First-principles data

Calculations on ordered Hf0.25Ti0.75Si in Pmmm, #47 with DFT-PBEsol yield a volume per atom of 15 Å^3/atom.
Calculations on W4Ag in Fmmm, #69 with DFT-PBEsol yield an electronic density of states near the Fermi level (within about 0.2 eV) of 0.547 states/eV per atom.
With BLYP, we obtain for LiNbO3-type MnTiO3 (under an applied pressure of 4 GPa) a largest local magnetic moment (spin contribution) of 4.232 μB. As measured, MnTiO3 (R3c) at ambient pressure has an ordered moment of 3.9 μB (for Mn, 2 K, neutron diffraction).
Calculations on FePI in Pmn21, #31 (+2% [010] uniaxial strain, lateral dimensions fixed) with DFT-PBEsol (remark: doubtful) yield a d_min(I–first shell) of 2.592 Å and a largest I–ligand distance in the first coordination shell of 2.907 Å.
With PET-OMat-S (machine-learned potential), we obtain for CaMgF4 in P4/mmm, #123 ((100) biaxial strain, ε = -1%) an energy relative to the unstrained structure of 1.136 meV per atom and an average in-plane normal stress (+ tensile, − compressive) of -1.530 GPa.
With DFT-PBEsol, we obtain for CoNi2Sn6 in I4/mmm (-2.4% biaxial strain in the (001) plane) a computed E_gap of 0.0 eV.
Calculations on an isolated sheet of AsSbSeTe2 with DFT-r2SCAN yield a computed E_gap of 0.9 eV.
With DFT-PBE, we obtain for In2NAs in R3m, #160 ((11-20) biaxial strain, ε = +1.5%) a lattice parameter a of 3.959 Å, a c-axis lattice parameter of 20.32 Å, a crystal density of 5.837 g/cm^3, a mean NN distance of 2.330 Å, a d_min(N–first shell) of 2.198 Å and a largest N–ligand distance in the first coordination shell of 2.375 Å.
With LAK, we obtain for α-MoB2 in P6/mmm a volume per atom of 9 Å^3/atom. Experimentally, it has a volume of 8.36 Å³/atom (diffraction).
With DFT-r2SCAN, we obtain for ScNiO3 in Pnma a largest local magnetic moment (spin contribution) of 1.820 μB.
Calculations on Fe9PtPd2 in P4/mmm, #123 ((001) biaxial strain, ε = +0.5%) with DFT-PBEsol yield a strain component in the direction normal to (001) of -0.897 %.
Calculations on Zn2SnSiO6 in R3 with DFT-HSE06 yield a computed Eg (direct) of 4.425 eV.
With SevenNet-0 (machine-learned potential), we obtain for ordered LiTa0.5Nb0.5O3 in R-3, #148 an arithmetic mean of the Voigt and Reuss shear moduli of 81.18 GPa, an aggregate Young's modulus Y (VRH) of 200.5 GPa, an elastic modulus C11 of 227.1 GPa, an elastic modulus C12 of 47.60 GPa, an elastic modulus C13 of 89.35 GPa and an elastic modulus C33 of 234.9 GPa.
With HSEsol, we obtain for FeNiF4 in Cmmm a net magnetic moment μ of 0.3 Bohr magnetons per atom.
Calculations on TiMo2ReS8 in Imm2, #44 (-0.5% strain applied along the [100] axis) with rSCAN yield an electronic density of states near the Fermi level (within about 0.4 eV) of 0.167 states/eV per atom.
With GFN1-xTB (tight binding), we obtain for ordered AlP0.5As0.25Sb0.25 in Pmm2, #25 an incompressibility of 70 GPa.
Calculations on tetragonal NaTaO3 in P4/mbm with DFT-PBE yield a computed E_gap of 2.3 eV. Experimentally, NaTaO3 (orthorhombic, Pnma) has a band gap of 4.1 eV (direct).
Calculations on K2ClBr in R-3m (+0.75% biaxial strain in the (0001) plane) with PET-OMat-S (machine-learned potential) yield a volume per atom of 35 Å^3/atom.
Calculations on CoAg3 in Cmmm with EAM (force field) (remark: without LO-TO splitting) yield a highest-frequency Γ mode without LO–TO splitting of 220 cm^-1.
Calculations on Ta2O5 in Pbam, #55 with r2SCANh yield a computed E_gap of 4.2 eV. As measured, Ta2O5 (phase not stated) has a band gap of 4.2 eV (300 K).
Calculations on BaSr3Si4N8 in Cm (+1.5% biaxial strain in the (001) plane) with HSE06@PBE yield a computed Eg (direct) of 4.018 eV.
With DFT-HSE06, we obtain for ordered GaTe0.5Se0.5 in P-6m2, #187 (-1% strain applied along the [11-20] axis) a computed Eg (direct) of 0.985 eV. Experiment gives GaTe0.5Se0.5 (alloy, monoclinic, C2/m) a band gap of 1.8 eV (nanostructure, photoluminescence).
With rev-vdW-DF2, we obtain for PbBi4Te7 in P-3m1, #164 a formation energy from the elements of -0.3 eV/atom. When PbBi4Te7 (P-3m1) is measured, the formation enthalpy is -253 kJ/mol (298 K).
With WC, we obtain for Al3PAsSb in Imm2 (remark: doubtful) an electron band mass of 0.33 m₀.
With DFT-PBEsol, we obtain for ordered NiGe0.25Si0.75 in Pm, #6 (sheared by +1.2% between the [001] and [100] axes) a computed E_gap of 0.0 eV.
With GFN1-xTB (tight binding), we obtain for ordered Si0.5Ge0.5 in P63/mmc, #194 an electronic density of states near the Fermi level (within about 0.2 eV) of 0.495 states/eV per atom, a Fermi velocity averaged over the Fermi surface of 6.308 10⁵ m/s and an energy per atom referenced to the Cm structure of 386.3 meV per atom.
With DFT-PBEsol, we obtain for In3Ga2AlSb6 in Cm, #8 a volume per atom of 32 Å^3/atom.
With GLLB-SC, we obtain for ordered Mg2Si0.5Ge0.5 in R-3m, #166 ((0001) biaxial strain, ε = +1.6%) a computed Eg (direct) of 1.184 eV.
With revTPSS, we obtain for FeCo2Ni in P4/mmm, #123 ((100) biaxial strain, ε = -1%) a net magnetic moment μ of 1.6 Bohr magnetons per atom.
Calculations on RuCuAl2 in P4/mmm, #123 ((100) biaxial strain, ε = -3%) with DFT (LDA) yield an electronic density of states near the Fermi level (within about 0.2 eV) of 0.286 states/eV per atom, a Fermi velocity averaged over the Fermi surface of 6.824 10⁵ m/s, an energy relative to the unstrained structure of 20.30 meV per atom and an average in-plane normal stress (+ tensile, − compressive) of -8.782 GPa.
Calculations on CsLuS2 in R-3m with PET-MAD-S 1.6 (machine-learned potential) yield a formation energy from the elements of -2.1 eV/atom.
Calculations on MgBe2P2 in P-3m1 (on the lattice of MgBe2As2) with PET-OMat-S (machine-learned potential) (remark: without LO-TO splitting) yield a highest-frequency Γ mode without LO–TO splitting of 471 cm^-1.